DFT results

* HfNb₂TiSi₈ (No. 38): PBEsol E_form -0.56 eV per atom
* LaIrP (No. 109), -2.25% (110) biaxial strain: LDA near-Fermi-level density of states (DOS, window half-width ≈ 0.2 eV) 0.681 states/eV per atom
* Hg4S2SeTe (P3m1), on the lattice of Cd4S2SeTe: PET-OMat-S (machine-learned potential) (remark: without LO-TO splitting) ω_max(Γ) 255 cm-1
* NaLiAl₂Se₄ (No. 123): PET-OMAD-S (machine-learned potential) VRH shear modulus G 34.12 GPa, VRH Young's modulus 86.30 GPa, C11 122.5 GPa, C12 29.62 GPa, C13 23.20 GPa, C33 154.4 GPa
* RuMnCoSi (No. 216): WC net magnetization 1.00 Bohr magnetons per atom [experimental value: RuMnCoSi (alloy, Fm-3m): saturation moment per atom 0.98 μB (3 K, vibrating sample magnetometry)]
* CsLuTi₂O₆ (No. 38), pressurized to 1.5 GPa: mBJ CBM effective mass 2.07 m0
* In₄TeSe₂S (No. 156), P3m1 ordered phase, 25% dissimilar pairs: PBE+D3(BJ) mean atomic volume 30.0 A^3/atom
* Nb3WSi2 (C2): LDA theoretical band gap Eg 0.00 eV
* Tl₂WCl₆ (No. 225), cell parameters taken from Cs₂WCl₆: PBE near-Fermi-level density of states (DOS, window half-width ≈ 0.2 eV) 1.350 states/eV per atom
* Li₂TaNbO₆ (No. 146): LDA theoretical direct gap Eg,dir 3.535 eV
* rock salt zirconium mononitride (No. 225), -1.6% uniaxial deformation along [110]: rev-vdW-DF2 mean atomic volume 12.0 A^3/atom [experimental value: unstrained ZrN (Fm-3m): volume 11.99 Å³/atom (diffraction)]
* 1T-hafnium diselenide (No. 164), pressurized to 1 GPa: B3LYP theoretical band gap Eg 1.57 eV [experimental value: HfSe2 (1T octahedral layered, P-3m1) at ambient pressure: band gap 1.13 eV]